DFT results

According to r2SCAN, the P_{Am} (q = 0) defect in AmP (americium phosphide) (Fm-3m) (32-site supercell) has a density of states within about 0.4 eV of the Fermi level of 1.796 states/eV per atom, a spin polarisation near the Fermi level of 96.34 %, a net spin moment of the cell of 90 μB and a largest spin moment on one atom of 5.990 μB. According to PBEsol, HgMgTe2 (R3m) has a volume of 34.0 Å³ per atom. According to optPBE-vdW, NiHfSi3 (Cmmm) has a density of states within about 0.2 eV of the Fermi level of 0.201 states/eV per atom. At the r2SCAN level, a (10-11)-oriented Ag4Au surface (R-3m) (4.9 Å slab) shows a mean distance to the nearest neighbour of 2.761 Å, a distance between the film's outermost nuclei of 3.777 Å and a shortest distance between two atoms of 2.740 Å. According to PBEsol+DMFT, ordered Ta0.125Nb0.875 (I4/mmm) has a largest lasting moment of a d shell in the paramagnet of 0.147 μB and a largest instantaneous moment of a d shell of 1.743 μB. According to PET-OMAD-S (machine-learned potential), kotulskite (palladium monotelluride) (P63/mmc) has a volume of 21.1 Å³ per atom. As measured, it has a volume of 21.17 Å³/atom (diffraction). At the GAM level, K2PbW2O8 (R-3m) shows a volume of 17.9 Å³ per atom. According to r2SCAN+D3(BJ), a sheet of InSbSe3 (Cmc21) (2 layers) has an electron affinity of 4.78 eV. At the PBEsol level, the Sb_{As} defect (site 3 of 4) in GaIn3P2As2 (R3m) (site fraction 1/12) (remark: doubtful: it relaxed to a cell whose proportions differ from the given one's by over 8%) shows a substitution energy of 0.62 eV. According to r2SCAN, La substituting for Sr in SrCa2Ga2 (I4/mmm) (1 in 5) has a lattice constant a of 4.845 Å, a lattice constant c of 13.04 Å, a mean distance from the doped site to its 16 nearest neighbours of 3.819 Å and a change in volume per atom of -1.493 %. According to HSE06, the Va_{O} (q = 0) defect (site 3 of 4) in VMnMgP2O8F2 (P-1) (30-atom supercell, referenced to the pure elements) (remark: doubtful: it includes the strain energy of another functional's geometry) has a defect formation energy of 4.60 eV. According to r2SCAN+rVV10, the Si_{Pd} (q = 0) defect in PdCoSi (P4/nmm) (24-site supercell) has a density of states within about 0.4 eV of the Fermi level of 0.588 states/eV per atom. At the PET-OMAD-S (machine-learned potential) level, V9Ir (C2/m) shows a volume of 13.0 Å³ per atom. According to WC, the H_{i} (q = 0) defect in MoHfAs (P31m) (27-atom supercell, referenced to the pure elements) (remark: doubtful: it includes the strain energy of another functional's geometry) has a defect formation energy of -0.31 eV. According to HSE06+D3(BJ), the Te_{Se} (q = 0) defect (site 3 of 3) in Hf5S5Se3Te2 (Cm) (30-site supercell) has a calculated widest gap near the Fermi level of 0.548 eV and a calculated gap between filled and empty levels of 0.548 eV. According to r2SCAN, the Hf_{Zr} defect (next to 4 Co and 3 Ni) in Ni3CoZr4 (Pmm2) (site fraction 1/16) has a lattice constant a of 3.244 Å, a lattice constant b of 4.056 Å, a lattice constant c of 9.942 Å, a mean distance from the doped site to its 7 nearest neighbours of 2.690 Å and a change in volume per atom of -0.210 %. According to PBEsol, a (110)-oriented CuLa3 surface (P4/mmm) (7.7 Å slab) has a work function of 2.93 eV. At the PBE0 level, Ge4Sn4Se3STe4 (Pm) (remark: doubtful: it includes the strain energy of another functional's geometry) shows an energy of mixing from GeSnSTe and GeSnSeTe in the R3m structure of -0.470 meV/atom. According to HSE12s, a (001)-oriented Al12Re surface (Im-3) (7.5 Å slab) (remark: doubtful) has a density of states within about 0.2 eV of the Fermi level of 0.264 states/eV per atom. According to WC, delafossite copper gallium oxide (R-3m) has a calculated widest gap near the Fermi level of 0.904 eV and a calculated gap between filled and empty levels of 0.904 eV. In the lab, it shows a band gap of 2.55 eV (powder, optical absorption). According to HSE06, a (010)-oriented MnNaRb2O4 surface (P21/m) (8.9 Å slab) has a surface energy of 0.39 J/m². According to HISS, a (100)-oriented Zn9CaSr2 surface (C2/m) (13.5 Å slab) has a calculated band gap of 0.00 eV. According to r2SCAN+SOC, the Va_{V} (q = 0) defect (11-fold site) in V6HfP4 (P-6m2) (33-atom supercell, referenced to the pure elements) (remark: doubtful: it includes the strain energy of another functional's geometry) has a defect formation energy of 2.53 eV. At the PBEsol level, Ni substituting for Zn (next to 4 Ge and 8 Pt) in MgPt4Zn2Ge (P4/mmm) (25% Ni) shows a density of states within about 0.4 eV of the Fermi level of 0.364 states/eV per atom, a spin polarisation near the Fermi level of -5.58 %, a net spin moment of the cell of 0.234 μB and a largest spin moment on one atom of 0.169 μB.